How well do first-principles methods describe SeO3 (P-421c)?

Lattice constant a
- expt.: 9.636 Å (diffraction)
- calculated, r2SCAN+D3(BJ): 9.599 Å

Volume
- expt.: 15.32 Å³/atom (diffraction)
- calculated, SevenNet-l3i5+D3(BJ) (machine-learned potential): 15.43 Å³/atom
- calculated, r2SCAN+D3(BJ): 14.61 Å³/atom
- calculated, rev-vdW-DF2: 15.26 Å³/atom

Density
- expt.: 3.44 g/cm³
- calculated, r2SCAN+D3(BJ): 3.607 g/cm³

Lattice constant c
- expt.: 5.28 Å (diffraction)
- calculated, r2SCAN+D3(BJ): 5.073 Å